Computed values

the bands' velocities (r2SCAN, with PBEsol's spin-orbit correction) gives Zr$_{6}$PtSb$_{2}$ (P$\bar{6}$2m) a plasma energy in r2SCAN, with any correction for spin-orbit coupling of 3.19 eV.
Boltzmann transport at a constant relaxation time (r2SCAN's bands fitted to HSE06's, with spin-orbit coupling) predicts that Ag$_{2}$BeSiTe$_{4}$ (I$\bar{4}$) (temperature: 600, bands: hse06, doping: 19) has a Seebeck coefficient with 10¹⁹ electrons per cm³ at 600 K from the bands alone of -331 μV/K, a conductivity mass with 10¹⁹ electrons per cm³ at 600 K of 0.42 mₑ, a complexity factor with 10¹⁹ electrons per cm³ at 600 K of 1.9, a peak power factor with electrons at 600 K for 10 fs of 16.1 μW/(cm K²), a peak power factor with electrons at 600 K for 10 fs along the best axis of 19.7 μW/(cm K²) and a ratio of the best axis's peak power factor with electrons at 600 K to the worst axis's at that doping of 2.2.
HSEsol predicts that Ge4Te3Se (R3m) has a static permittivity of 100.
r2SCAN+rVV10 gives Ag$_{2}$CdSnSeS$_{3}$ (Pc) a volume of 25 Å³ per atom.
HSE06 hybrid DFT predicts that La$_{2}$AgP$_{2}$O (C2/m) has a computed band gap of 0.6 eV.
r2SCAN meta-GGA gives SrRhP (P2$_{1}$3) (wavelength: 633, thickness: 10) a least plasma energy over polarisations of 2.42 eV, a ratio of the second-greatest to the greatest of the three principal plasma energies of 1, a reflectance at 633 nm of 48 %, a plasmonic quality −ε1/ε2 at 633 nm of 0.00, a lightness L* of 75 and a redness a* of -3.
r2SCAN meta-GGA predicts that SrNiSi$_{3}$ (I4mm) has a net moment of 0.0 μB per atom.
r2SCAN+rVV10 gives Ba$_{5}$SbI$_{4}$ (I4/m) a net moment of 0.0 μB per atom.
DD-RSH-CAM with spin-orbit coupling predicts that SrCu$_{2}$O$_{2}$ (I4$_{1}$/amd) has a computed excess of the least direct gap over the band gap by DD-RSH-CAM of 0.11 eV.
r2SCAN+U gives orthorhombic CrLaO3 a free path beyond which half of the heat is carried at 600 K by the Boltzmann equation in r2SCAN+U of 21.3 nm and a share of the heat-carrying phonons' scattering that is by four-phonon collisions at 600 K by the Boltzmann equation in r2SCAN+U of 12.9 %.
r2SCAN+DMFT at 600 K with a fixed double counting, paramagnetic, with an assumed rate for phonons gives Fe$_{5}$B$_{6}$ (Cmmm) a resistivity at 600 K by DMFT of 98 μΩ cm and a Seebeck coefficient at 600 K by DMFT of 0.6 μV/K.
r2SCAN meta-GGA predicts that Dy2ZrS5 (Pnma) has a shear modulus of 49 GPa and a Young's modulus of 125 GPa.
Boltzmann equation in r2SCAN gives ordered CdTe$_{0.8}$S$_{0.2}$ (I$\bar{4}$) (temperature: 300) a mean lattice thermal conductivity at 300 K by the Boltzmann equation in r2SCAN of 4.10 W/(m K), a lattice thermal conductivity in its worst direction at 300 K by the Boltzmann equation in r2SCAN of 3.73 W/(m K), a ratio of the best direction's lattice thermal conductivity to the worst's at 300 K by the Boltzmann equation in r2SCAN of 1.15, a mean width of the phonons, as a share of their frequency, at 300 K by the Boltzmann equation in r2SCAN of 2.37 % and a share of the lattice thermal conductivity that is tunnelling between modes at 300 K by the Boltzmann equation in r2SCAN of 2.44 %.
r2SCAN meta-GGA predicts that the CuGeON(110) surface (Pmc2$_{1}$) has a work function of 5.6 eV.
optB86b-vdW gives SbS (C2/m) an energy of formation of -0.1 eV per atom.
r2SCAN, for the best-conducting or the mean polarisation gives RhPd$_{2}$Be$_{3}$ (P4/mmm) (remark: above a zero of ε1 at 1.27 eV that is too damped to count) an energy of the lowest plasmon for the best-conducting or the mean polarisation of 16.14 eV.
r2SCAN meta-GGA predicts that the CdSnP$_{2}$ chalcopyrite(103) surface has a surface energy of 0.7 J/m².
r2SCAN meta-GGA gives BaBS$_{3}$ (P1) a density of 3.15 g/cm³, an energy above competing phases of 43 meV/atom and a cohesive energy of 4.70 eV/atom.
r2SCAN, with PBEsol+U's ε∞ gives wurtzite-stannite Cu$_{2}$MnSiS$_{4}$ a largest coupling of a longitudinal thickness vibration of 0.7 %, a largest longitudinal piezoelectric voltage coefficient of 39.0 mV m/N, a largest harvesting figure e31,f²/ε of 1.0 GPa and a largest coupling of a shear thickness vibration of 1.0 %.
G0W0 from r2SCAN gives YCo$_{2}$B$_{2}$ (I4/mmm) a lifetime of electrons at 2 eV by G0W0 of 5.5 fs, an inelastic mean free path of electrons at 2 eV by G0W0 of 2.49 nm, an inelastic mean free path of electrons at 5 eV by G0W0 of 1.1 nm, a lifetime of holes at 2 eV by G0W0 of 6.1 fs and an inelastic mean free path of holes at 2 eV by G0W0 of 1.2 nm.
r2SCAN meta-GGA predicts that chalcopyrite BeSnP$_{2}$ has a lattice thermal conductivity in its best direction at 300 K by the Boltzmann equation in r2SCAN of 36.91 W/(m K).
G0W0 from r2SCAN, before the exciton predicts that ScAlN2 (Pmc21) has a computed band gap by G0W0, before the exciton of 4.50 eV.
r2SCAN, for the best-conducting or the mean polarisation predicts that Ta8CN7 (Fm-3m) (remark: above a zero of ε1 at 4.39 eV that is too damped to count) has an energy of the lowest plasmon for the best-conducting or the mean polarisation of 19.91 eV.
r2SCAN meta-GGA predicts that Ti9GeO20 (C2/m) has a density of 4.42 g/cm³, an energy above competing phases of 20 meV/atom and a cohesive energy of 6.58 eV/atom.
r2SCAN meta-GGA predicts that Zr5Si3 (I4/mcm) has a lowest plasma frequency of any direction of 1.94 eV, a highest plasma frequency of any direction of 3.67 eV, a plasma frequency along a of 1.94 eV, a plasma frequency along b of 1.94 eV, a plasma frequency along c of 3.67 eV and a root-mean-square Fermi velocity of 3.17 10⁵ m/s.
HSE06+D3 gives AgAsS$_{2}$ (Pnma) a computed band gap of 1.9 eV. Measurements on AgAsS2 (C2/c) find a band gap of 1.95 eV (powder, diffuse reflectance absorption edge).
r2SCAN meta-GGA gives the (0001) surface of Mn3Sn2Ge (P6/mmm) a surface energy of 0.9 J/m².
Boltzmann equation in the hybrid HSE06 gives Mg$_{2}$Zn$_{3}$SeS$_{4}$ (I$\bar{4}$m2) (temperature: 300) a mean lattice thermal conductivity at 300 K by the Boltzmann equation in HSE06 of 13.59 W/(m K), a lattice thermal conductivity in its worst direction at 300 K by the Boltzmann equation in HSE06 of 8.97 W/(m K), a ratio of the best direction's lattice thermal conductivity to the worst's at 300 K by the Boltzmann equation in HSE06 of 1.77 and a mean width of the phonons, as a share of their frequency, at 300 K by the Boltzmann equation in HSE06 of 1.37 %.
Boltzmann equation in r2SCAN+U gives stoiberite (Cu$_{5}$V$_{2}$O$_{10}$) a share of the lattice thermal conductivity that is tunnelling between modes at 300 K by the Boltzmann equation in r2SCAN+U of 50.67 % and a mean width of the phonons, as a share of their frequency, at 300 K by the Boltzmann equation in r2SCAN+U of 3.83 %.
r2SCAN meta-GGA gives the ordered Hf$_{0.5}$Zr$_{0.5}$Fe$_{2}$(210) surface (F$\bar{4}$3m) a surface energy of 2.6 J/m².
r2SCAN meta-GGA gives NaTc3As2 (P6/mmm) a net moment of 0.0 μB per atom.
r2SCAN+rVV10 predicts that ZnGeBiAs (I212121) has an energy of formation of 0.0 eV per atom.